First-principles data

PtCo3SiS2 [R-3m] | DFT (LDA) | net magnetization: 0.2 μB/atom
GeHf$_{5}$N$_{8}$ [Pm, #6] | DFT-PBE | average volume per atom: 16 Å3/atom
SnCdO$_{2}$ [P2$_{1}$/m, #11] | PBE0@PBE | calculated minimum direct band gap: 2.345 eV
NaLaPb2O6 [P4/mmm] | MACE-MPA-0 (machine-learned potential) | elastic tensor component C$_{44}$: 37.74 GPa | Poisson's ratio (Hill): 0.317 | speed of sound (longitudinal, polycrystalline): 5.059 km s⁻¹ | isotropic aggregate V$_{S}$: 2.618 km s⁻¹ | θ$_{D}$ from the mean sound velocity: 351.3 K
BiCuOTe [P4/nmm, #129], -1% biaxial strain in the (001) plane | DFT-PBE | unit cell dimension a: 4.020 angstrom | c: 9.838 angstrom | D$_{calc}$: 8.692 g/cm3 | avg. NN distance r$_{NN}$: 2.517 angstrom | shortest Bi–X distance (X in the first shell): 2.366 angstrom | longest Bi–X distance (X = first-shell neighbor): 2.366 angstrom [experiment: unstrained BiCuOTe (P4/nmm): a = 4.04, c = 9.52 Å (powder)]
BaCr7O12 [Im-3] | PBE+U | E$_{form}$: -2.3 eV per atom
Cu$_{2}$HfSc [P4/mmm, #123] | DFT-PBEsol | lowest ω$_{opt}$(Γ) (< 0 if imaginary): 108.4 cm⁻¹
ZrBeSi [P63/mmc], -0.75% biaxial strain in the (10-10) plane | WC | energy difference ΔE with respect to the unstrained lattice: 1.646 meV atom⁻¹ | mean in-plane stress σ$_{∥}$ (positive = tensile): -2.363 GPa
4H-ZnS [P6$_{3}$mc, #186], +1.2% biaxial strain in the (0001) plane | DFT-PBE | total (electronic + ionic) dielectric constant: 10 [experiment: unstrained ZnS (sphalerite, F-43m): static permittivity = 8.3 (at 10^12 Hz)]
GaAlBP3 [C2221], +3% shear strain between [010] and [001] | PET-OMat-S (machine-learned potential) | energy difference ΔE with respect to the unstrained lattice: 3.897 meV atom⁻¹ | shearing stress (τ): 2.397 GPa
face-centered cubic Pt | GFN1-xTB (tight binding) | average volume per atom: 17 Å3/atom [experiment: volume = 15.08 Å³/atom (diffraction)]
Cd$_{4}$Mg$_{2}$S$_{3}$Se$_{3}$ [P3m1, #156], on the lattice of Mg2Zn4S3Se3 | hybrid DFT (HSE06) | calculated minimum direct band gap: 2.352 eV